Computed values

In experiments on Ba2MgWO6 (Fm-3m), a = 8.112 Å (single crystal, 300 K, single-crystal X-ray diffraction). According to PBE, cubic double perovskite Ba2MgWO6 has a lattice constant a of 8.176 Å.